First-principles data

Within r2SCAN+rVV10, cubic aluminum titanium nitride AlTi$_7$N$_8$ (Fm$\bar{3}$m, No. 225) is found to have a ρ of 5.29 g/cc, a formation energy ΔE$_{cp}$ relative to the most competing phases of 69 meV/atom, an atomisation energy per atom of 6.69 eV atom⁻¹ and a D(E$_F$) of 0.41 per eV per atom.

trigonal PbCu2SiS4 (P3_221, #154) was studied in r2SCAN+rVV10, where its crystal elongation from the Wulff construction equals 1.04, its flatness of the equilibrium crystal habit equals 1, its area fraction of the dominant facet family in the Wulff shape equals 37 %, its area-weighted mean surface energy from the Wulff construction equals 0.541 J/m², its formation energy E$_f$ of 5 nm NPs equals -0.502 eV atom⁻¹ and its sphericity (Wulff construction) equals 0.92.

Within r2SCAN, against HSE06's band edges, an antimony-on-tungsten substitution in monoclinic yttrium tungsten nitride YWN$_3$ (C2/c, No. 15) is found to have a donor CTL below the CB minimum of 2.00 eV, a defect acceptor level above the valence band edge of 1.38 eV and an ionisation energy of the defect's deepest level with respect to the closer band edge of 1.38 eV.

Within r2SCAN+rVV10, tetragonal barium bismuth oxide Ba$_4$Bi$_2$O (I4mm, No. 107) is found to have a net spin moment of 0.00 μB per atom.

the (20$\bar{1}$) monoclinic Sn$_8$Zn$_7$CuAg$_{16}$Te$_8$S$_{24}$ surface (Cm, No. 8) was studied in r2SCAN+rVV10, where its surface formation energy equals 0.53 J/m².

Within r2SCAN+U, scaled to measurement, tetragonal strontium calcium fluoride SrCa$_2$F$_6$ (I4/mmm, No. 139) is found to have a r2SCAN+U-derived photon energy of Mn(II) emission of 2.36 eV.

Within r2SCAN+rVV10, the (100) tetragonal In-Bi compound In$_5$Bi$_3$ surface (I4/mcm, No. 140) is found to have an electron work function of 4.15 eV.

Within r2SCAN, cubic Y-Rh-Pd-Bi compound Y$_8$RhPd$_8$Bi$_7$ (F$\bar{4}$3m, No. 216) is found to have a volume per atom of 24.6 A^3/atom.

Interstitial hydrogen in orthorhombic tantalum vanadium carbide TaV$_3$C (Pnma, No. 62) was studied in r2SCAN, where its binding energy for single-H insertion equals 0.51 eV, its volume change on inserting one H atom equals 1.9 Å^3 and its difference in total cell magnetic moment (with minus without one interstitial H atom) equals 0.00 μB.

tetragonal scandium hafnium nitride Sc$_2$HfN$_3$ (I4/mmm, No. 139) was studied in r2SCAN, where its formation energy equals -2.16 eV atom⁻¹.

Within a hydrogen-like model (on r2SCAN+rVV10's band mass), interstitial beryllium in rhombohedral titanium sulfide TiS$_2$ (R$\bar{3}$m, No. 166) (remark: a hydrogen-like estimate) is found to have a donor CTL below the CB minimum of 0.00 eV and an ionisation energy of the defect's deepest level with respect to the closer band edge of 0.02 eV.

the (310) cubic Mg-Al compound Mg$_3$Al$_2$ surface (P4$_1$32, No. 213) was studied in r2SCAN, where its electron work function equals 3.82 eV.

tetragonal Hf-Co-Ga compound HfCoGa$_5$ (P4/mmm, No. 123) was studied in r2SCAN+rVV10, where its ρ equals 8.98 g/cc, its formation energy ΔE$_{cp}$ relative to the most competing phases equals -20 meV/atom, its atomisation energy per atom equals 4.20 eV atom⁻¹ and its D(E$_F$) equals 0.32 per eV per atom.

rhombohedral GdOF (R$\bar{3}$m, No. 166) was studied in r2SCAN, where its formation energy equals -4.11 eV atom⁻¹. In experiments on GdOF (R-3m), the formation enthalpy is -1201 kJ/mol (powder, 298 K, oxide melt drop solution calorimetry).

Within DD-RSH-CAM with spin-orbit coupling, monoclinic zirconium tin oxide ZrSnO$_4$ (P2/c, No. 13) is found to have a calculated DD-RSH-CAM minimum direct gap minus fundamental gap of 0.07 eV.

monoclinic Sn$_2$GeF$_8$ (C2/m, No. 12) was studied in HSE06, where its calculated smallest direct gap equals 5.02 eV.

Within r2SCAN, the (11$\bar{2}$) monoclinic LiGeTaO$_5$ surface (C2/c, No. 15) is found to have an ionization energy of 7.76 eV.

A neutral Te vacancy in Ba2GeTe4 (P21/m) (Te-rich) was studied in r2SCAN+rVV10, where its E$_f$ equals 1.10 eV.

Within r2SCAN+U, the (112) surface of NdVO3 (P21/m) is found to have an E$_{ads}$(H) on an anion of -0.01 eV.

Interstitial beryllium in weberite-type TaLa$_3$O$_7$ was studied in the study of a defect (r2SCAN, against HSE06's band edges, with one trapped carrier's self-interaction removed), where its defect formation energy for a midgap Fermi level, minimized over the allowed atomic chemical potentials equals -1.22 eV and its formation energy of the interstitial with the Fermi level at midgap, referenced to the pure element equals -2.18 eV.

the (01$\bar{1}$2) Chevrel-phase Mo$_6$YSe$_8$ surface was studied in r2SCAN, where its surface formation energy equals 0.58 J/m².

Within r2SCANh, monoclinic calcium copper chromium sulfide Ca$_7$Cu$_{16}$CrS$_{16}$ (C2/m, No. 12) is found to have a volume per atom of 17.0 A^3/atom.

Si5O(PO4)6 (R-3) was studied in the study of doping limits (r2SCAN, against HSE06's band edges), where its p-type doping limit relative to the valence band maximum equals 1.36 eV.

Within r2SCAN+rVV10, monoclinic CrCuAs$_2$S$_6$ (P2$_1$/c, No. 14) is found to have a formation energy of -0.30 eV atom⁻¹.

Within r2SCAN, orthorhombic lanthanum silver silicide La$_3$Ag$_4$Si$_4$ (Immm, No. 71) is found to have a formation energy of -0.53 eV atom⁻¹.

Within r2SCAN, wurtzite LiBr is found to have a volume per atom of 25.0 A^3/atom. Measurements on LiBr (Fm-3m) find a volume of 20.81 Å³/atom (diffraction).

Within RPBE, WZ AlAs (remark: +0.90 eV and +0.66 eV on other faces) is found to have an E$_{ads}$(H) from RPBE of 0.62 eV.

Within r2SCAN, orthorhombic strontium tantalum oxide Sr$_2$Ta$_2$O$_7$ (Cmc2$_1$, No. 36) is found to have a net spin moment of 0.00 μB per atom.

monoclinic strontium bismuth oxide SrBiO$_3$ (P2$_1$/c, No. 14) was studied in r2SCAN, where its volume per atom equals 15.5 A^3/atom. Experiment gives it a volume of 15.38 Å³/atom (diffraction).

Within r2SCAN, the (001) tetragonal hafnium niobium carbide HfNbC$_2$ surface (P4/mmm, No. 123) is found to have a surface formation energy of 1.76 J/m².

Within r2SCAN, triclinic CaGdThP$_3$O$_{12}$ (P1, No. 1) is found to have a ρ of 5.52 g/cc, a formation energy ΔE$_{cp}$ relative to the most competing phases of 12 meV/atom and an atomisation energy per atom of 6.34 eV atom⁻¹.

the (10$\bar{1}$0) hexagonal nickel palladium silicide NiPdSi surface (P$\bar{6}$2m, No. 189) (spin-restricted) was studied in r2SCAN, where its electron work function equals 4.74 eV.